We ran MS-PBEl on the (100) AlZnAu2La surface (I-4m2, No. 119) (8.4 Å thick film) and found that its work function is 3.58 eV.
We ran PBEsol on the (110) Cu7Ag3 surface (P4mm, No. 99) (5.8 Å thick film) (remark: doubtful) and found that its density of states within about 0.2 eV of the Fermi level is 0.301 states/eV per atom.
When the (010) NbLuSr2O6 double perovskite surface (5.8 Å thick film) is calculated with r2SCAN+D3(BJ), the surface energy is 1.36 J/m².
When the (001) surface of Ca3Ni4In4 (I-43m) (11.5 Å film) is calculated with HSE06, the work function is 4.03 eV.
We ran PBEsol+DMFT on the (010) monoclinic NiMnLa2O6 surface (5.4 Å thick film) and found that its theoretical band gap is 1.48 eV. When bulk NiMnLa2O6 (P21/c) is measured, the band gap is 1.4 eV.
When the (001) AuO surface (C2/c, No. 15) (10.2 Å thick film) is calculated with r2SCAN+rVV10, the density of states within about 0.2 eV of the Fermi level is 0.700 states/eV per atom.
We ran PBEsol on a substitutional cobalt impurity at the silicon site (CoSi) in AlZnBaSi2 (I-4m2, No. 119) (x_Co = 25%) and found that its density of states within about 0.4 eV of the Fermi level is 0.473 states/eV per atom.
We ran HSE06 on the (010) surface of WMo2Ge6 (Immm) (12.3 Å film) and found that its density of states within about 0.2 eV of the Fermi level is 0.302 states/eV per atom.
When a substitutional arsenic impurity at the silicon site (As_Si) in Mn5Si3-type V5Si3 (1 of 12 replaced) is calculated with MACE-MPA-0 (machine-learned potential), the substitution energy is 0.20 eV.
When PtLaSi2 (Cmcm, No. 63) is calculated with r2SCAN, the lattice constant a is 4.361 Å, the lattice constant b is 16.92 Å and the lattice constant c is 4.268 Å.
We ran PBEsol on a substitutional zinc impurity at the silver site (ZnAg) in AgPt4La (F-43m, No. 216) (1 of 8 replaced) and found that its density of states within about 0.4 eV of the Fermi level is 0.547 states/eV per atom.
We ran mBEEF on a neutral Nb vacancy (site 2 of 4) in Nb2CN (P3m1) (32-atom cell, from the pure elements) (remark: doubtful: it includes the strain energy of another functional's geometry) and found that its formation energy is 2.65 eV.
We ran PBEsol on ZrMoAl6 (P4/mmm) and found that its density of states within about 0.4 eV of the Fermi level is 0.406 states/eV per atom.
When a substitutional nickel impurity at the cobalt site (NiCo) (12-fold site) in Co5CrAs (P4/mmm, No. 123) (1 of 20 replaced) is calculated with MACE-MPA-0 (machine-learned potential), the substitution energy is -0.05 eV.
When a substitutional silver impurity at the sodium site (AgNa) in juangodoyite CuNa2C2O6 (P2_1/c, No. 14) (1 of 8 replaced) is calculated with HSE06, the theoretical gap between filled and empty levels is 3.489 eV, the net spin moment of the cell is 4 μB and the largest spin moment on one atom is 0.719 μB.
We ran GAM on a substitutional mercury impurity at the gold site (HgAu) in In3Au2Pd3 (P6_3/mcm, No. 193) (1 of 8 replaced) and found that its substitution energy is 0.58 eV.
When Rb4CsF5 (C2/m, No. 12) is calculated with PBEsol, the bulk modulus is 28 GPa.
We ran MACE-MPA-0 (machine-learned potential) on a substitutional zirconium impurity at the yttrium site (ZrY) in Al2ScYN4 (R3m, No. 160) (1 of 4 replaced) and found that its substitution energy is -0.82 eV.
When a substitutional chlorine impurity at the nitrogen site (ClN) in pyrite-type GeN2 (Pa-3, No. 205) (x_Cl = 6.25%) is calculated with HSE06, the theoretical widest gap near the Fermi level is 2.523 eV and the theoretical gap between filled and empty levels is 2.523 eV.
When a substitutional barium impurity at the strontium site (BaSr) (14-fold site) in Al6Sr5 (P-6m2, No. 187) (1 of 20 replaced) is calculated with r2SCAN+SOC, the density of states within about 0.4 eV of the Fermi level is 0.549 states/eV per atom.
When the (10-10) Ru3Zr2Hf surface (P-3m1, No. 164) (7.9 Å thick film) is calculated with HSE06, the work function is 3.46 eV.
We ran r2SCAN on Hf3TiC4 (Cmce) and found that its formation energy is -0.59 eV per atom.
We ran HSE06 on AuYMg2 (Cmcm, No. 63) and found that its density of states within about 0.2 eV of the Fermi level is 0.505 states/eV per atom.
When the neutral antimony vacancy (VSb) (site 2 of 4) in Al4InAsSb4 (R3m, No. 160) (70-atom supercell, elemental reference states) is calculated with r2SCAN (remark: doubtful), the formation energy is 3.11 eV.
When C substituting for N in BaZrN2 (I-42d) (25% C) is calculated with AM05, the net spin moment of the cell is 0.991 μB and the largest spin moment on one atom is 0.307 μB.
When a substitutional manganese impurity at the tantalum site (MnTa) (6-fold site) in Ta4Zr2C5Si (Pm, No. 6) (1 of 8 replaced) is calculated with HSE06, the substitution energy is 2.91 eV.
When Mg5Rh4Bi (P4/mmm) is calculated with rev-vdW-DF2, the density of states within about 0.4 eV of the Fermi level is 0.542 states/eV per atom.
We ran AM05 on LaCa2Se3 (P-3m1, No. 164) and found that its density of states within about 0.4 eV of the Fermi level is 0.296 states/eV per atom.
When a substitutional bismuth impurity at the sulfur site (BiS) (site 1 of 4) in HgCdSSe (Cm, No. 8) (1 of 8 replaced) is calculated with vdW-DF-cx (remark: doubtful), the net spin moment of the cell is 0.222 μB and the largest spin moment on one atom is 0.093 μB.
We ran r2SCAN on the neutral bismuth vacancy (VBi) in Bi2Lu2Cs2S (I4/mmm, No. 139) (35-atom host supercell) and found that its density of states within about 0.4 eV of the Fermi level is 0.164 states/eV per atom.
When the (010) surface of InAlPSb (Cc) (17.0 Å film) is calculated with HSE06, the surface energy is 0.62 J/m².
We ran PBEsol+D3(BJ) on the (010) Cd2Mg2S3Se surface (Cm, No. 8) (4.1 Å thick film) (remark: doubtful: it includes the strain energy of another functional's geometry) and found that its surface energy is 0.59 J/m².